1. Sn3GeC2 in I-4m2: HSE computed energy gap 0.00 eV
2. MgAuPdZn in F-43m, #216: HSE computed energy gap 0.00 eV
3. Hf2RuN in Immm: HSE ΔH_f -0.69 eV/atom
4. Rb3MoO3F3 in R3, #146: HSE computed energy gap 5.57 eV
5. Sc2VPd3 in P2/m, #10: optB86b-vdW net spin moment 0.49 Bohr magnetons per atom
6. MgO in P3m1, #156, [1-100], [11-20] shear strain component = +3.6%: revPBE0 computed direct band gap 6.031 eV; vs experimental value: unstrained MgO (Fm-3m): band gap 7.77 eV (reflectance)
7. Li2SiS3 in Cmc21, #36, at 8 GPa: r2SCAN+D3(BJ) (remark: without LO-TO splitting) maximum zone-center phonon frequency (no LO-TO splitting) 642 cm⁻¹
8. Ti3Pt3Sn2Si in P3m1: GGA-PBEsol conduction-band effective mass 0.59 m_0
9. Mg2Zn2STe3 in Pmm2: MACE-MPA-0 (machine-learned potential) frequency of the lowest Γ-point optical mode (negative values denote imaginary frequencies) 43.21 cm⁻¹
10. RbAgAlF6 in C2, #5: HSE (remark: doubtful: the average over energy may be far from the value at the Fermi level itself, and can even change the other way) density of states within about 0.2 eV of the Fermi energy 0.546 states/eV per atom
11. Cu2Ga2S5 in P-3m1, #164: optB88-vdW computed energy gap 0.00 eV
12. ZrTi2ZnIn2 in I4/mmm, #139: DFT-LDA mean atomic volume 17.7 Å³ per atom
13. Sc2ZrIn in Pmmm, #47: DFT-LDA average band velocity magnitude at E_F 2.409 10⁵ m/s
14. Ru3Mo3Al2 in R32, #155: PET-OMAD-S (machine-learned potential) (remark: without LO-TO splitting) maximum zone-center phonon frequency (no LO-TO splitting) 350 cm⁻¹
15. MoP2 in Cmc21, -1.5% uniaxial strain along [100], other dimensions held: LAK computed energy gap 0.00 eV; vs experimental value: unstrained MoP2 (orthorhombic Cmc21): band gap 0 eV (metallic, no gap)
16. Hf2SnSe4Te2 in C2/m: optB88-vdW density of states within about 0.4 eV of the Fermi energy 0.337 states/eV per atom
17. BAl2N3 in Imm2, #44: PET-OMAD-S (machine-learned potential) mean atomic volume 8.9 Å³ per atom
18. Mg2CdZn3O6 in P3m1, #156, -1.6% (10-10) biaxial strain: r²SCAN static dielectric constant 17.2
19. tetragonal SrRuO3 in I4/mcm, #140, -0.5% (110) biaxial strain: HSE mean atomic volume 11.9 Å³ per atom; vs experimental value: unstrained SrRuO3 (Pnma): volume 12.08 Å³/atom (diffraction)
20. Ga2Al2As3Sb in Cmm2, #35: MACE-MPA-0 (machine-learned potential) ΔH_f -0.33 eV/atom
21. Ta2SiC in R-3m, #166: PET-MAD-S 1.6 (machine-learned potential) (remark: without LO-TO splitting) maximum zone-center phonon frequency (no LO-TO splitting) 636 cm⁻¹
22. K2NaH3F6 in C2/m, #12: r²SCAN mean high-frequency relative permittivity 1.693, n_∞ (orientational average) 1.301
23. CrAlCl6 in R-3, #148: DFT-LDA net spin moment 0.38 Bohr magnetons per atom
24. Ag2ZnCl4 in I-4, #82: GGA-PBEsol frequency of the lowest Γ-point optical mode (negative values denote imaginary frequencies) 20.88 cm⁻¹, mean high-frequency relative permittivity 3.592, n_∞ (orientational average) 1.895, n_e − n_o -0.028
25. TaP2 in C2/m: HSE (remark: without LO-TO splitting) maximum zone-center phonon frequency (no LO-TO splitting) 477 cm⁻¹
26. BaNi2Ti2O7 in I4/mmm, #139: HISS (remark: not the ground state) mean atomic volume 11.0 Å³ per atom
27. Cd6ZnTe7 in R3m, #160: GGA-PBEsol (remark: without LO-TO splitting) maximum zone-center phonon frequency (no LO-TO splitting) 183 cm⁻¹
28. Ca2Pb3O8 in C2/m, #12, at 15 GPa: vdW-DF-cx computed energy gap 1.49 eV
29. LaY2LuO6 in P3m1, #156, -1% (0001) biaxial strain: GGA-PBEsol E_strain 2.353 meV/atom, average in-plane stress (tensile positive) -2.777 GPa
30. Ir4PdAuZn6 in I4/mmm, #139: GGA-PBEsol (remark: without LO-TO splitting) maximum zone-center phonon frequency (no LO-TO splitting) 240 cm⁻¹
31. wurtzite-stannite MgCu2SiSe4, +2.4% [010] uniaxial strain: r²SCAN cell parameter a 7.877 Å, unit-cell edge length b 6.945 Å, lattice constant c 6.483 Å, density 4.639 g/cc, mean nearest-neighbour (NN) spacing 2.363 Å, minimum distance from Mg to its nearest neighbors 2.569 Å; vs experimental value: MgCu2SiSe4 (Pmn21): a = 7.953, b = 6.797, c = 6.507 Å (single crystal, 293 K, single-crystal X-ray diffraction, on the paper's own axes); unstrained MgCu2SiSe4 (orthorhombic, Pmn21): density 4.676 g/cm³ (single crystal, calculated from X-ray cell)
32. Be4Se3O in P-43m, -1% uniaxial strain along [110]: N12 mean atomic volume 13.5 Å³ per atom